Simulation summary

Compound & Symmetry & System & Theory & Remark & Result & experiment \\
\hline
BaPdCdGa & R3m, No. 160 & - & PET-MAD-S 1.6 (machine-learned potential) & - & average volume per atom 26 Å3/atom & - \\
IrCo$_3$Al$_4$ & P4/mmm, No. 123 & - & DFT-HSE06 & - & average volume per atom 12 Å3/atom & - \\
VSSe & P3m1, No. 156 & - & r2SCAN+D3(BJ)+SOC & - & net spin moment 0.3 μB per atom & - \\
half-Heusler TiPtGe & F-43m & -1% uniaxial strain along [111] & DFT-HSE06 & - & calculated E$_g$^dir 2.543 eV & - \\
V$_2$Os & P$\bar{3}$m1, No. 164 & - & DFT-r2SCAN & - & ρ 12.12 g/cm3; avg. NN distance r$_{NN}$ 2.560 angstrom; lattice parameter along the a axis 4.226 angstrom; lattice parameter c 5.178 angstrom; average distance from the V site to its 8 nearest neighbors 2.586 angstrom & - \\
TaTiRu$_3$Co$_3$ & P4mm, No. 99 & - & SevenNet-0 (machine-learned potential) & - & average volume per atom 13 Å3/atom & - \\
MnFe2Ru & I4/mmm & - & DFT-HSE06 & - & calculated band-gap energy 0.0 eV & - \\
Y$_3$GaN & Pm$\bar{3}$m, No. 221 & uniaxially strained by +0.8% along [001] & DFT-PBEsol & - & out-of-plane (c-axis) ρλ product 22.13 10⁻¹⁶ Ω m²; E$_{strain}$ 0.793 meV/atom; stress along the uniaxial loading direction (positive for tension) 1.506 GPa & - \\
SbNO & I2$_1$2$_1$2$_1$, No. 24 & - & DFT-r2SCAN & without LO-TO splitting & highest optical phonon frequency at Γ 866 cm-1 & - \\
SrNi$_2$F$_6$ & P$\bar{3}$1m, No. 162 & - & DFT-HSE06 & doubtful & effective mass of electrons 6.50 m_0 & - \\
Ba$_2$Ge & Fm$\bar{3}$m, No. 225 & - & DFT-HSE06 & - & calculated E$_g$^dir 0.374 eV; hole conductivity effective mass (directional harmonic mean) 0.550 m_0 & - \\
AuZn & P4/nmm, No. 129 & in the unit cell of AuAl & DFT-r2SCAN & - & avg. NN distance r$_{NN}$ 2.583 angstrom; average distance from the Zn site to its 10 nearest neighbors 2.804 angstrom & - \\
Ga$_6$AlN$_7$ & I$\bar{4}$m2, No. 119 & - & DFT-HSE06 & - & calculated band-gap energy 3.3 eV & - \\
BaIn2O4 & I41/amd & - & HISS+SOC & - & calculated E$_g$^dir 4.122 eV; hole conductivity effective mass (directional harmonic mean) 2.150 m_0; Hill shear modulus 30.35 GPa; polycrystalline Young's modulus (Hill) 84.66 GPa; Voigt-Reuss-Hill Poisson ratio ν$_{VRH}$ 0.395; polycrystalline longitudinal sound velocity 5.177 km s⁻¹ & BaIn2O4 (monoclinic, P21/c): band gap = 2.8 eV (powder, diffuse reflectance) \\
SnO$_2$ & Pbca, No. 61 & - & SevenNet-l3i5 (machine-learned potential) & - & average volume per atom 11 Å3/atom & SnO2 (P42/mnm): volume = 11.97 Å³/atom (diffraction) \\
BaPbF$_4$ & P4/mmm, No. 123 & - & DFT-PBEsol & doubtful: two programs disagree under PBEsol & total (electronic + ionic) dielectric constant 35 & - \\
fluorite-type SrCl$_2$ & Fm$\bar{3}$m, No. 225 & - & PBEsol+D3(BJ) & - & frequency of the lowest Γ-point optical mode (negative values denote imaginary frequencies) 154.2 cm-1 & - \\
Hg$_4$Zn$_4$Se$_7$S & P1, No. 1 & - & MACE-MPA-0 (machine-learned potential) & - & v$_t$ (polycrystal) 1.669 km s⁻¹; Θ$_D$ (elastic) 186.8 K & - \\
In2AlBAs4 & Amm2 & - & DFT-PBEsol & without LO-TO splitting & highest optical phonon frequency at Γ 528 cm-1 & - \\
InAl3P3Bi & P3m1 & - & HSEsol & without LO-TO splitting & highest optical phonon frequency at Γ 456 cm-1 & - \\
Ga$_2$Al$_2$AsSb$_3$ & P3m1, No. 156 & biaxial ε$_∥$ = -2%, (11$\bar{2}$0) plane & DFT (LDA) & - & average volume per atom 26 Å3/atom & - \\
HfZrCN & Pmn21 & - & PET-MAD-S 1.6 (machine-learned potential) & - & B$_0$ 219 GPa & - \\
WSiGe & P3$_2$12, No. 153 & - & DFT-r2SCAN & - & ρ 11.11 g/cm3; avg. NN distance r$_{NN}$ 2.606 angstrom; lattice parameter along the a axis 4.689 angstrom; lattice parameter c 6.700 angstrom; average distance from the W site to its 10 nearest neighbors 2.670 angstrom & - \\
ordered Sn$_{0.0625}$Ge$_{0.75}$Si$_{0.1875}$ & P3m1, No. 156 & - & DFT-r2SCAN & - & calculated band-gap energy 0.0 eV & - \\